First-principles data

DFT (PBEsol) run on Hf5Si3 (space group P63/mcm), lattice parameters set to Ti5Si3 values finished: density of states within about 0.4 eV of the Fermi level = 0.380 states/eV per atom
DFT (r2SCAN) run on Fe2GeO4 (space group Fd-3m), at a pressure of 3 GPa finished: density of states within about 0.4 eV of the Fermi level = 0.366 states/eV per atom, spin polarisation near the Fermi level = -98.90 %, largest spin moment on one atom = 3.457 μB [measured: Fe2GeO4 (Fd-3m): ordered moment 3 μB (for Fe, give or take 0.1, in a non-coplanar order with six propagation vectors, by neutron diffraction, on a single crystal)]